Calculated properties

ordered NiGe0.5Si0.5 [P4/mmm] was studied in GGA-PBE, where its cell volume per atom equals 12.7 Å3/atom.

wurtzite gallium mononitride [P63mc] was studied in GGA-PBEsol, where its G_H equals 107.2 GPa, its VRH Young's modulus equals 270.3 GPa, its stiffness matrix element C11 equals 344.4 GPa, its stiffness matrix element C12 equals 128.2 GPa and its stiffness matrix element C13 equals 92.79 GPa. Experiment gives it a shear modulus of 121 GPa (hexagonal, Voigt average of measured single-crystal stiffnesses), a Young's modulus of 290 GPa, a C11 of 390 GPa (wurtzite), a C12 of 145 GPa (single crystal, 300 K) and a C13 of 106 GPa (wurtzite).

Within GGA-PBEsol, CdZnIn4O8 [F-43m] ((110) biaxial strain, ε = +1%) is found to have a cell volume per atom of 13.4 Å3/atom.

Within GGA-PBEsol, Li2TaNbO6 [R-3] ((0001) biaxial strain, ε = -1.5%) is found to have a calculated VBM–CBM gap of 2.86 eV.

ordered GaSe0.625S0.375 [P3m1] ((0001) biaxial strain, ε = -0.5%) was studied in PBE+D3(BJ), where its cell volume per atom equals 23.2 Å3/atom.

RbCa4AsO3 [P-6m2] (uniaxial strain ∥ [0001]: -0.8%) was studied in HSE06@PBE, where its calculated VBM–CBM gap equals 2.07 eV.

Within MACE-MPA-0 (machine-learned potential), MgZn5O6 [Cm] (uniaxial strain ∥ [001]: +3.6%) is found to have a cell volume per atom of 12.5 Å3/atom.

Within PW91, AuGaO2 [P63/mmc] (remark: doubtful) is found to have a N(E) within ~0.2 eV of E_F of 0.051 states/eV per atom.

Within GGA-PBEsol, ordered Hf0.5Zr0.5S2 [I-4m2] is found to have a G_H of 28.07 GPa, a VRH Young's modulus of 72.53 GPa, a stiffness matrix element C11 of 226.6 GPa, a stiffness matrix element C12 of 35.44 GPa and a stiffness matrix element C13 of 23.15 GPa.

Within MEAM (force field), triiron aluminide [Fm-3m] is found to have a cell volume per atom of 11.9 Å3/atom.

La2Ag3Au3Al4 [Amm2] was studied in r2SCAN+D3(BJ) (remark: doubtful: it includes the strain energy of another functional's geometry), where its E_form equals -0.54 eV/atom.

Cd4SSe2Te [Cm] (uniaxial strain ∥ [010]: -3%) was studied in HSE06@PBE, where its calculated VBM–CBM gap equals 0.94 eV.